First-principles data

NiRh in #141 / DFT-r2SCAN / lattice constant a 3.616 Å / lattice constant c 7.457 Å / density 11.01 g/cm³ / mean distance to the nearest neighbour 2.557 Å
O<sub>2</sub>SSbZr<sub>4</sub> in #187 / DFT-r2SCAN / lattice constant a 3.469 Å / lattice constant c 12.46 Å / density 7.042 g/cm³ / mean distance to the nearest neighbour 2.429 Å / shortest distance from Sb to its first shell of neighbours 2.962 Å / longest distance from Sb to its first shell of neighbours 2.962 Å
ZrTiTe4 in P2/m, +2.4% biaxial strain in the (100) plane / r²SCAN+D3(BJ) / lattice constant a 6.507 Å / lattice constant b 3.980 Å / lattice constant c 6.899 Å / density 6.036 g/cm³ / mean distance to the nearest neighbour 2.823 Å / shortest distance from Zr to its first shell of neighbours 2.895 Å [lab value: ZrTiTe4 (P2/m): c = 6.55 Å (X-ray diffraction, on the paper's own axes)]
chalcopyrite As<sub>2</sub>SnZn, -0.75% isotropic strain within the (001) plane / DFT-HSE06 / lattice constant a 5.835 Å / lattice constant c 11.87 Å / density 5.489 g/cm³ / mean distance to the nearest neighbour 2.509 Å / shortest distance from As to its first shell of neighbours 2.475 Å / longest distance from As to its first shell of neighbours 2.611 Å [lab value: unstrained As2SnZn (I-42d): density 5.53 g/cm³ (298 K, pycnometry); unstrained As2SnZn (chalcopyrite, I-42d): a = 5.851, c = 11.704 Å (298 K)]
In<sub>2</sub>S<sub>2</sub>Te in #160, -1.5% [0001] uniaxial strain / r²SCAN+D3(BJ) / lattice constant a 3.923 Å / lattice constant c 28.07 Å / density 5.611 g/cm³ / mean distance to the nearest neighbour 2.712 Å / shortest distance from Te to its first shell of neighbours 2.819 Å / longest distance from Te to its first shell of neighbours 2.819 Å
O<sub>3</sub>SnZr in #99, -0.5% [110] uniaxial strain / DFT-r2SCAN / lattice constant a 4.072 Å / lattice constant c 4.361 Å / density 5.924 g/cm³ / shortest distance from Sn to its first shell of neighbours 2.426 Å / longest distance from Sn to its first shell of neighbours 2.426 Å
C2H3N in P21/c, at 6 GPa / r²SCAN+D3(BJ) / lattice constant a 3.494 Å / lattice constant b 7.424 Å / lattice constant c 7.081 Å / density 1.493 g/cm³ / mean distance to the nearest neighbour 1.108 Å / shortest distance from C to its first shell of neighbours 1.085 Å [lab value: C2H3N (P21/c): a = 4.102, b = 8.244, c = 7.97 Å (single crystal, 201 K, single-crystal X-ray diffraction, on the paper's own axes)]
NbRu<sub>5</sub>Si<sub>4</sub> in #123 / DFT-r2SCAN / lattice constant a 2.911 Å / lattice constant c 15.34 Å / density 9.078 g/cm³ / mean distance to the nearest neighbour 2.511 Å